Computed values

With r²SCAN, we obtain for the Li-Pd-Cu compound Li3PdCu3 (space group I4mm, tetragonal) a cell volume per atom of 13 Å³/atom. Calculations on alpha-P4S4 with r2SCAN+rVV10 yield a cell volume per atom of 23 Å³/atom. Measurements on it find a volume of 23.57 Å³/atom (diffraction). With HSE06, we obtain for Mg7Al22O40 (magnesium aluminum oxide) (space group Cm, monoclinic) a cell volume per atom of 9 Å³/atom. With r²SCAN, we obtain for Ca2NiCoN2 (calcium nickel cobalt nitride) (space group P4_2/mnm, tetragonal) a cell volume per atom of 15 Å³/atom.